First-principles data

PBE+D3 predicts that anatase (TiO2) (remark: the highest polar mode's) has a TO phonon at Γ of 415 cm⁻¹.
B3LYP gives cubic neodymium zirconium oxide (Nd2Zr2O7) in Fd-3m, #227 (remark: the highest of several) a LO phonon at Γ of 664 cm⁻¹.
r²SCAN0 gives CrPdO2 delafossite a bulk modulus of 205 GPa.
In experiments on TaC (Fm-3m), the formation enthalpy is -144.1 kJ/mol (298 K). r²SCAN+rVV10, corrected for spin-orbit coupling predicts that rock-salt TaC in Fm-3m, #225 has an energy of formation of -0.7 eV per atom.
Experiment gives TaB2 (P6/mmm) a formation enthalpy of -209.2 kJ/mol (298 K). revPBE predicts that hexagonal TaB2 has an energy of formation of -0.6 eV per atom.
In the lab, NaAsSe2 (Pbca) shows a volume of 26.13 Å³/atom (diffraction). rVV10 predicts that delta-NaAsSe2 has a volume of 26 Å³ per atom.
r²SCAN+rVV10 gives LiYF4 in I41/a (remark: the highest polar mode's) a TO phonon at Γ of 468 cm⁻¹.
Experiment gives NbKO3 (Pm-3m) a = 4.01 Å (perovskite). HSE06 predicts that cubic perovskite NbKO3 has a lattice constant a of 3.981 Å.